Calculated properties

DFT-r2SCAN run on Li3CuMn2Te4 [P-42m] finished: density ρ = 4.58 g/cm³, decomposition energy ΔE_d (compound minus competing phases) = 96 meV atom⁻¹, cohesive energy = 3.10 eV atom⁻¹
r2SCAN with independent particles and HSE06's gap, at long wavelengths run on KTl2BSe3 [P21/m], gap: HSE06, wavelength: 589, thickness: 500 finished: static refractive index in the independent-particle approximation = 2.59, long-wavelength birefringence in the independent-particle approximation = 0.346
DFT-r2SCAN run on C3Mo2W [P-62m] finished: volume = 10.4 Å³/atom
r2SCAN with spin-orbit coupling run on ordered PbBr0.5Cl1.5 [Pmn21] finished: spin splitting at the top of the valence band with the r2SCAN meta-GGA = 23 meV, Rashba parameter at the VBM (r2SCAN) = 0.16 eV Å, CB-edge spin splitting Δ_c from r2SCAN = 61 meV, Rashba coupling strength α_R at the bottom of the conduction band in r2SCAN = 0.40 eV Å, proportion of conduction band edge spin polarization along one axis, r2SCAN meta-GGA = 98 %
r2SCAN+rVV10 run on BeLiN [P63/mmc] finished: calculated energy gap = 3.97 eV
DFT-HSE06 run on BiCaCs [P4/nmm] finished: formation energy from the elements = -0.84 eV atom⁻¹
r2SCAN+rVV10 run on LuBi2O4Cl [P4/mmm] finished: volume = 16.1 Å³/atom [experimental value: volume = 16.18 Å³/atom (diffraction)]
r2SCAN+rVV10 run on AsF [P21/m] finished: formation energy from the elements = -1.27 eV atom⁻¹
DFT-HSE06 run on BaH3Si [C2/m] finished: volume = 17.1 Å³/atom
DFT-PBE run on OTi9 [C2/m] finished: volume = 15.8 Å³/atom
DFT-HSE06 run on Au2F8Pb [I422] finished: calculated direct gap E_g^dir = 4.35 eV, calculated band gap including spin-orbit coupling = 3.89 eV, density ρ = 6.47 g/cm³, decomposition energy ΔE_d (compound minus competing phases) = -59 meV atom⁻¹
DFT-HSE06 run on SrZn2As2 [P-3m1] finished: calculated direct gap E_g^dir = 1.11 eV, density ρ = 5.40 g/cm³